Computed values

According to PET-OMat-S (machine-learned potential), PtCo3Ge2Si2 (Pm) (-1% uniaxial strain along [001]) has an average volume per atom of 13.4 Å³ per atom.
At the PET-OMat-S (machine-learned potential) level, W2Ta2Se3Te5 (P3m1) (remark: doubtful: it includes the strain energy of another functional's geometry) shows a ΔEf of -0.37 eV/atom.
According to DFT (PBEsol), AlVSe4 (I-4) has a ΔEf of -0.50 eV/atom.
At the DFT (r2SCAN) level, TlAgS (Pnma) shows an average volume per atom of 24.3 Å³ per atom.
According to PET-MAD-S 1.6 (machine-learned potential), Li (Fm-3m) (+2% biaxial strain parallel to (111)) has an average volume per atom of 21.7 Å³ per atom. Experiment gives unstrained Li (Fm-3m) a volume of 21.35 Å³/atom (diffraction).
At the optB88-vdW level, bcc Au shows an average volume per atom of 18.1 Å³ per atom. In experiments on Au (Fm-3m), the volume is 16.96 Å³/atom (diffraction).
According to DFT (r2SCAN), Cd2STe (P4/mmm) has a density of electronic states g(E) within roughly 0.2 eV on either side of the Fermi level of 0.136 states/eV per atom.
According to mBJ, CrTaO4 (I41md) (spins ferromagnetic) has a maximum site-projected spin moment of 2.752 μB.
According to DFT (r2SCAN), La (Im-3m) has a density of electronic states g(E) within roughly 0.2 eV on either side of the Fermi level of 2.764 states/eV per atom and a mean Fermi speed of 2.943 10⁵ m/s.
At the DFT (PBE) level, NiPdGeSi (Pmn2_1) (shear strain of +2.25% between the [100] and [010] directions) shows an average nearest-neighbor distance of 2.387 Å, a shortest Si nearest-neighbour distance of 2.352 Å and a largest Si–ligand distance in the first coordination shell of 2.848 Å.
At the hybrid DFT (HSE06) level, Zn5MnO6 (Cm) (remark: not the ground state) shows a net magnetization of 0.42 μ_B/atom.
At the DFT (PBEsol) level, Na4HgP2 (R-3m) (remark: doubtful) shows a mean electronic dielectric constant ε∞ of 6.075 and a direction-averaged n(0) of 2.465.